SiO2 [I-4] / Tersoff (force field) / V/N 16.7 Å³/atom [experimental value: SiO2 (P3221): volume 12.58 Å³/atom (298 K, diffraction)]
Sr2TiSnO6(100) surface [I4/m], 11.2 Å film / PET-OMat-S+D3(BJ) (machine-learned potential) / γ_surf 1.29 J/m²